Computed values

Calculations on InGaAsSb [R3m, #160] ((0001) in-plane biaxial strain of -4.5%) with LAK yield a N(E) within ~0.2 eV of EF of 0.107 states/eV per atom.
Calculations on Ga2SbAs [P-4m2] (-3% biaxial strain in the (100) plane) with MACE-MPA-0 (machine-learned potential) yield a cell volume per atom of 25.7 A^3/atom.
With PBE+D3(BJ), we obtain for a sheet of Sb2SSeI2 a CBM effective mass of 0.47 m₀.
Calculations on rock-salt InSb with GGA-PBE yield a cell volume per atom of 28.7 A^3/atom. In the lab, InSb (F-43m) shows a volume of 33.98 Å³/atom (diffraction).
With GGA-PBE, we obtain for IrNiSi₄ [R3̄m, #166] (remark: doubtful: it includes the strain energy of another functional's geometry) a ΔHf of -0.40 eV atom⁻¹.
Calculations on Ca3SnCl8 [P3m1] with rev-vdW-DF2 yield a harmonic mean of the directional hole effective masses of 4.180 m₀.
With PET-OMAD-S (machine-learned potential), we obtain for In₇N₅As₂ [R3m, #160] a ΔHf of 0.10 eV atom⁻¹.
Calculations on BaSnGe₃O₉ [P6̄c2, #188] ((101̄0) in-plane biaxial strain of +2.4%) with MACE-MPA-0 (machine-learned potential) yield a strain-induced change in total energy of 9.064 meV/atom and a mean in-plane stress (negative in compression) of 3.763 GPa.
Calculations on halite (NaCl) with HSE06 yield a calculated smallest valence-to-conduction band gap at the same k-point of 6.459 eV. Experiment gives it a band gap of 8.5 eV.
With GGA-PBEsol, we obtain for SbNbO₄ [Cmmm, #65] a cell volume per atom of 13.2 A^3/atom. Experiment gives SbNbO4 (Pna21) a volume of 13.47 Å³/atom (diffraction).
With GGA-PBEsol, we obtain for a free-standing 2D crystal of TaTeSe (uniaxially strained in-plane by +1.6%, normal to a shortest lattice vector) an E_vac − EF of 5.01 eV.
With GGA-PBEsol, we obtain for In₈P₃As₂Sb₃ [Pm, #6] ((100) in-plane biaxial strain of +1.5%) a cell volume per atom of 30.0 A^3/atom.